At the MACE-MPA-0 (machine-learned potential) level, Re3Fe3Ni2 (Amm2) shows an incompressibility of 225 GPa.

At the r2SCAN level, cubic Laves phase HfZn2 shows an incompressibility of 121 GPa.

According to PET-OMAD-S (machine-learned potential), YSc4InN6 (C2/m) has an incompressibility of 187 GPa.

In the lab, CaZrO3 (Pnma) shows a bulk modulus of 154 GPa. According to rigid-ion Morse (force field), CaZrO3 (Cm) has an incompressibility of 107 GPa.

At the SevenNet-l3i5 (machine-learned potential) level, L12 TaIr3 (Pm-3m) shows an incompressibility of 336 GPa.

At the PBEsol level, CsLuCl4 (R-3m) shows an incompressibility of 29 GPa.

According to PET-OMat-S (machine-learned potential), PtPb2 (I4/mcm) has an incompressibility of 64 GPa.

At the SevenNet-0 (machine-learned potential) level, Li2IrOsO6 (R-3) shows an incompressibility of 133 GPa.

According to PBE, Mg2Sn (Fm-3m) (on the lattice of Mg2Ge) has an incompressibility of 83 GPa.

In the lab, SiP2 (phase not stated) shows a bulk modulus of 128.4 GPa (298 K). At the PET-OMAD-S (machine-learned potential) level, pyrite-type SiP2 (Pa-3) shows an incompressibility of 115 GPa.

When NbP (I41md) is measured, the bulk modulus is 207 GPa (synchrotron XRD in a diamond anvil cell). According to PBE, NbP (I41md) has an incompressibility of 188 GPa.

Measurements on Mn (I-43m) find a bulk modulus of 131 GPa (powder, X-ray diffraction in a diamond anvil cell to 42 GPa). At the LDA level, Mn (Fm-3m) (remark: doubtful) shows an incompressibility of 333 GPa.

At the PBEsol level, RuSe2 (Pnnm) (on the lattice of FeSe2) shows an incompressibility of 261 GPa.

According to MACE-MPA-0 (machine-learned potential), SnPbSi6 (R3m) (on the lattice of SnGeSi6) has an incompressibility of 61 GPa.

According to SevenNet-0 (machine-learned potential), HfNbCo2Si2 (Pmc21) has an incompressibility of 202 GPa.

At the PET-OMAD-S (machine-learned potential) level, PbCdSe2 (P4/mmm) shows an incompressibility of 56 GPa.

As measured, TiO2 (P21/c) has a bulk modulus of 304 GPa (powder, X-ray diffraction at 15-42 GPa). At the PBE level, baddeleyite-type TiO2 (P21/c) shows an incompressibility of 122 GPa.

At the MACE-MPA-0 (machine-learned potential) level, PbGeSeTe (R3m) shows an incompressibility of 30 GPa.

According to PET-OMat-S (machine-learned potential), ordered K1.5Na1.5Cu3As2 (Cm) has an incompressibility of 24 GPa.

At the PET-OMAD-S (machine-learned potential) level, In4AlP5 (R3m) shows an incompressibility of 69 GPa.

According to PBE, ordered Sn0.25Si0.75 (P-4m2) has an incompressibility of 68 GPa.

At the PET-OMat-S+D3(BJ) (machine-learned potential) level, AlBNAs (P-6m2) shows an incompressibility of 82 GPa.

According to PBEsol, TiMo (Pm-3m) has an incompressibility of 187 GPa.

According to PET-OMat-S (machine-learned potential), WO2 (Pa-3) has an incompressibility of 262 GPa.